[HSE] RbClO4 (I41/amd): atomic volume = 17 A^3/atom; vs lab value: RbClO4 (Pnma): volume 16.82 Å³/atom (diffraction)
[GGA-PBE] Li2BaZnAs2 (C2/m, #12): atomic volume = 22 A^3/atom